Computed values

Compound & Symmetry & Case & Functional & Atomic volume [Å^3/atom] & experiment \\
\hline
CsRbPbCl6 & F-43m & - & SevenNet-0 (machine-learned potential) & 34.1 & - \\
trigonal Co$_2$Fe$_3$Mn & No. 164 & +1% biaxial strain in the (10-10) plane & MEAM (force field) & 11.8 & - \\
orthorhombic AsCaIZn & No. 25 & - & WC & 33.0 & - \\
tetragonal Cd$_4$O$_5$Zn & No. 87 & - & MACE-MPA-0 (machine-learned potential) & 12.9 & - \\
hexagonal osmium & No. 194 & +2% biaxial strain in the (11-20) plane & DFT (LDA) & 14.2 & unstrained Os (P63/mmc): volume = 13.98 Å³/atom (diffraction) \\
CuCNTe & R3m & - & DFT-PBEsol & 22.8 & - \\
rhombohedral AlCuOS & No. 160 & - & DFT-PBEsol & 12.3 & - \\
Cs$_2$F$_6$InNa double perovskite & - & - & DFT-PBE & 18.8 & volume = 17.65 Å³/atom (diffraction) \\
ordered ZnS$_{0.25}$Se$_{0.25}$Te$_{0.5}$ & No. 156 & - & DFT-PBE & 25.6 & - \\
cubic Al$_3$GaN$_4$ & No. 215 & -2% biaxial strain in the (001) plane & DFT-PBE & 10.7 & - \\
tetragonal Ag$_2$KPS$_4$ & No. 121 & - & DFT-PBEsol & 21.9 & volume = 22.56 Å³/atom (diffraction) \\
monoclinic MoN$_2$W & No. 9 & +1% biaxial strain in the (010) plane & DFT-PBEsol & 10.0 & - \\
monoclinic GeSi$_3$ & No. 10 & - & DFT-PBEsol & 20.7 & - \\
hexagonal MoSSe & No. 187 & -1.5% uniaxial strain along [11-20] & MACE-MPA-0+D3(BJ) (machine-learned potential) & 18.8 & - \\
Ruddlesden–Popper Sr3V2O7 & I4/mmm & - & revPBE & 12.9 & - \\
tetragonal NiZr$_2$ & No. 140 & - & DFT-PBEsol & 17.7 & volume = 18.32 Å³/atom (diffraction) \\